DFT results

crystal	symmetry	case	theory	remark	result	experimental value
Ag3LiO2	Ibam	+2% (001) biaxial strain	PBE	-	electron band mass 1.20 m_e	-
FeRuBi2O6	R3	+1% (0001) biaxial strain	PBEsol	-	spin polarization near EF 20.15 %; largest local spin magnetic moment μ_spin 3.605 Bohr magnetons; elastic strain energy 1.710 meV atom⁻¹; average of the two in-plane principal stresses (tension taken as positive) 2.441 GPa	-
Cr3ZrB2	P6/mmm	-	PBE	-	N(E) within ~0.2 eV of EF 0.651 states/eV per atom	-
ordered Ta0.5Nb0.5C	P-6m2	P-6m2 configuration, 25% heteroatomic pairs	PBE	-	mean atomic volume 11.6 A^3/atom	-
wurtzite AlAs	P63mc	on the lattice of GaAs	PBEsol	without LO-TO splitting	maximum zone-center phonon frequency (no LO-TO splitting) 362 cm⁻¹	unstrained AlAs (zinc blende, F-43m): highest zone-centre phonon 363 cm⁻¹ (Raman)
gallium arsenide	-	-	PBE0	-	theoretical minimum direct band gap 1.450 eV	band gap 1.35 eV (direct)
ordered In0.75Ga0.25P	P-43m	under uniaxial strain of -3.6% in the [110] direction, other dimensions fixed	PET-OMat-S (machine-learned potential)	without LO-TO splitting	maximum zone-center phonon frequency (no LO-TO splitting) 334 cm⁻¹	-
NbWSe4	P-6m2	-2.4% biaxial strain in the (0001) plane	GFN1-xTB (tight binding)	-	N(E) within ~0.2 eV of EF 0.796 states/eV per atom; elastic strain energy 9.928 meV atom⁻¹; average of the two in-plane principal stresses (tension taken as positive) -3.720 GPa	-
defect chalcopyrite cadmium gallium selenide	I-4	-1% (110) biaxial strain	HSE06@PBE	-	theoretical bandgap energy 2.25 eV	unstrained CdGa2Se4 (I-4): band gap 2.43 eV
CaNaAsO4	Pnma	in the NaMnAsO4 lattice	HSEsol	-	theoretical minimum direct band gap 5.686 eV	-
zinc-blende CdS	F-43m	-	PBE0	-	theoretical bandgap energy 2.49 eV	band gap 2.5 eV (cubic, direct)
HfZr3Nb2N6	P3m1	-	PET-OMat-S (machine-learned potential)	-	mean atomic volume 11.7 A^3/atom	-
silicon carbide	P63/mmc	under 2 GPa	vdW-DF2	-	mean atomic volume 15.2 A^3/atom	SiC (24-layer polytype, R3m) at ambient pressure: volume 10.37 Å³/atom (diffraction)
CsYHgSe3	Cmcm	-1% biaxial strain in the (001) plane	r²SCAN	-	mean atomic volume 31.4 A^3/atom	unstrained CsYHgSe3 (Cmcm): volume 30.65 Å³/atom (153 K, diffraction)
PtNbS4	P2/m	under 6 GPa	PBEsol	-	mean atomic volume 16.9 A^3/atom	-
zirconium nitride bromide	-	2D form, strained -2% along both in-plane axes	LDA	without LO-TO splitting	maximum zone-center phonon frequency (no LO-TO splitting) 708 cm⁻¹	-
CoFeMn	P3m1	under uniaxial strain of +2.4% in the [11-20] direction, other dimensions fixed	vdW-DF-cx	doubtful	N(E) within ~0.2 eV of EF 1.411 states/eV per atom; mean Fermi velocity ⟨vF⟩ 2.840 10⁵ m/s; spin polarization near EF -5.27 %; largest local spin magnetic moment μ_spin 0.875 Bohr magnetons	-
silver sulfide bromide	R3	-	PET-OMAD-S (machine-learned potential)	-	mean atomic volume 21.2 A^3/atom	-
Re2CuNaO8	I-4	-	r²SCAN	doubtful	directionally averaged hole effective mass (harmonic mean) 5.888 m_e	-
WC-type niobium nitride	P-6m2	-	PBE	-	formation energy -1.14 eV per atom	NbN (phase not stated): formation enthalpy -59 kcal/mol, or -1.28 eV/atom (298 K)
ordered Hf0.5Zr0.5O2	Pmmn	-2% (001) biaxial strain	PBEsol	-	directionally averaged hole effective mass (harmonic mean) 1.137 m_e; elastic strain energy 17.34 meV atom⁻¹; average of the two in-plane principal stresses (tension taken as positive) -12.63 GPa	-
AlCuTi2	Cmmm	-	EAM (force field)	-	mean atomic volume 16.0 A^3/atom	-
CoPt2CrO4	C2/m	-	PBEsol	-	mean atomic volume 10.5 A^3/atom	-
Ca2ZrTiO6	P4/mmm	-	HSE06	-	theoretical bandgap energy 3.09 eV	-
zinc-blende copper(I) iodide	-	-	GFN1-xTB (tight binding)	-	bulk elastic modulus 53 GPa	bulk modulus 36.6 GPa (powder, high-pressure neutron diffraction)
AlY3Sc3N7	Cm	in the Sc3In3AlN7 lattice	r²SCAN	-	mean nearest-neighbor separation 2.179 angstrom; mean distance d_avg of the 6 nearest atoms from the Y site 2.324 angstrom	-
Al3Ga3InN7	Cm	-	PET-OMAD-S (machine-learned potential)	-	elastic Debye temperature θD 622.0 K	-
Fe4Ta2O9	P-3c1	+1.5% biaxial strain in the (0001) plane	r²SCAN	-	theoretical bandgap energy 0.00 eV	-
ordered Sn0.5Ge0.5	P63mc	-	r²SCAN	-	energy relative to the P2/c phase -227.0 meV atom⁻¹	-
potassium tetrafluoronickelate(II)	I4/mmm	sheared by +3% between the [100] and [001] axes	SevenNet-0 (machine-learned potential)	-	elastic strain energy 0.677 meV atom⁻¹; shearing stress 0.456 GPa	-
In2GaAlN4	Pm	+2% uniaxial strain along [001]	PBEsol	-	elastic strain energy 3.144 meV atom⁻¹; longitudinal stress in uniaxial tension (+) or compression (−) 3.985 GPa	-
cadmium metaarsenate	P-31m	-	WC	-	theoretical bandgap energy 1.82 eV	-